{"formula": "orthorhombic TiVCr₂N₄", "sg": "No. 47", "xc": "DFT (r2SCAN)", "average volume per atom [Å^3/atom]": 9.2}
{"formula": "orthorhombic ordered Cu₃Si₀.₅Ge₀.₅", "sg": "No. 25", "case": "-3% uniaxial strain along [100], other dimensions held", "xc": "DFT (r2SCAN)", "R at 589 nm [%]": 42.32, "n at 589 nm": 2.591, "Im(ñ) at 589 nm": 2.252, "n at 193 nm": 1.554, "Im(ñ) at 193 nm": 1.986}
{"formula": "SrAuO2", "sg": "C2/m", "case": "-0.5% uniaxial strain along [010]", "xc": "MS-B86bl", "average volume per atom [Å^3/atom]": 16.4}
{"formula": "tetragonal silicon(IV) sulfide", "case": "at 1.5 GPa", "xc": "MS1", "average volume per atom [Å^3/atom]": 21.9, "experiment": "SiS2 (I-42d) at ambient pressure: volume = 21.34 Å³/atom (diffraction)"}